Simulation summary

formula; space group; case; theory; remark; result; measured
TaZrCN; P4/mmm; -; LAK; -; calculated Eg 0.0 eV; -
PbTl2GeTe2; -; sheet, two layers, turned 180°, Te over Tl; optB88-vdW; -; work function Φ 5.2 eV; -
Sn2S3Se; P3m1; -; PET-MAD-S 1.6+D3(BJ) (machine-learned potential); -; average volume per atom 24 Å³ per atom; -
NiCoSi2Ge2; P4mm; 1:1 superlattice; PET-OMat-S (machine-learned potential); -; "Hill shear modulus 38.38 GPa; Young's modulus (Voigt–Reuss–Hill average) 104.9 GPa; Γ-point frequency of the computational cell's topmost phonon branch 327.8 cm^-1"; -
Si6GeCSn4; P-4m2; 1:1 superlattice; PET-OMAD-S (machine-learned potential); -; average volume per atom 22 Å³ per atom; -
CdLaLiSb2; Pmmm; -; DFT-PBEsol; -; average volume per atom 25 Å³ per atom; -
Li3OBr antiperovskite; -; -; DFT (LDA); -; average volume per atom 12 Å³ per atom; volume = 13.35 Å³/atom (diffraction)
InSbSe2Te; -; 2D sheet, parallel-stacked bilayer, Te on top of In; PBE+D3(BJ); doubtful; IP 5.6 eV; -